Computed values

Crystal & Symmetry & Case & Theory & Remark & Result & measured \\
\hline
tetragonal PdO & P42/mmc & - & MACE-MPA-0 (machine-learned potential) & - & mean atomic volume 13.0 Å3/atom & volume 12.23 Å³/atom (diffraction) \\
MgSn5O6 & - & sheet & PBEsol & - & a-axis length 5.399 angstrom; lattice constant b 16.17 angstrom; avg. NN distance rNN 2.120 angstrom; out-of-plane distance between the outermost atoms 2.374 angstrom; avg. distance from Sn to its 4 NNs 2.228 angstrom & - \\
HfZrCN & No. 31 & neutral Zr_Hf, 32-atom host supercell, chemical potentials taken from the elemental phases & PBE & - & energy of formation 0.01 eV & - \\
L11 NiCu & R-3m & - & vdW-DF-C09 & doubtful & density of electronic states g(E) within roughly 0.2 eV on either side of the Fermi level 0.859 states/eV per atom & - \\
pseudobrookite-type MgTi2O5 (001) & - & thickness t = 10.0 Å & PBE & - & conduction band minimum below the vacuum level 3.92 eV & - \\
SnP3 & R-3m & - & LAK & - & density of electronic states g(E) within roughly 0.4 eV on either side of the Fermi level 0.199 states/eV per atom & - \\
tetragonal rutile SnO2 (001) & - & thickness t = 6.5 Å & PBE & - & avg. NN distance rNN 2.001 angstrom; z_max − z_min of the slab's atomic positions 5.152 angstrom; shortest nearest-neighbor distance 1.982 angstrom & - \\
B1 MgO (001) & - & thickness t = 4.3 Å & vdW-DF & - & conduction band minimum below the vacuum level 1.73 eV & MgO (Fm-3m): electron affinity 0.85 eV \\
2H-TaS2 & P63/mmc & Se substituting for S, 1 in 16 & PBE+D3(BJ) & - & a-axis length 3.311 angstrom; cell parameter along the c axis 11.79 angstrom; avg. dopant–NN distance (3 neighbors) 2.605 angstrom; change in average atomic volume 1.052 % & - \\
Li2HfO3 & No. 12 & Nb_Hf, 25% Nb doping & LDA & - & a-axis length 9.307 angstrom; lattice constant b 4.114 angstrom; cell parameter along the c axis 3.142 angstrom; avg. dopant–NN distance (6 neighbors) 2.033 angstrom; change in average atomic volume -0.856 % & - \\
GeSi2C2Sn & No. 119 & - & MACE-MPA-0 (machine-learned potential) & doubtful: it relaxed to a cell whose proportions differ from the given one's by over 8% & ΔEf 0.36 eV per atom & - \\
La3YO6 & No. 148 & - & PBE & - & a-axis length 10.16 angstrom; cell parameter along the c axis 11.84 angstrom; mass density 5.659 g/cm³; avg. NN distance rNN 2.320 angstrom; avg. distance from Y to its 6 NNs 2.295 angstrom & - \\
AgAl4 & R-3m & (10-11) surface, 7.5 Å film & PBEsol & doubtful & density of electronic states g(E) within roughly 0.2 eV on either side of the Fermi level 0.313 states/eV per atom & - \\
YNbO4 & No. 13 & Mo_Nb, 1 out of 4 & optB88-vdW & - & total spin moment per cell 1 Bohr magnetons; maximum atom-resolved spin moment 0.719 Bohr magnetons & - \\
CdZnSSe (11-20) & No. 160 & thickness t = 4.1 Å & PBE+D3(BJ) & - & ionization energy 5.93 eV & - \\
SrCdBr4 & - & sheet & PBE & - & conduction band minimum below the vacuum level 4.18 eV & - \\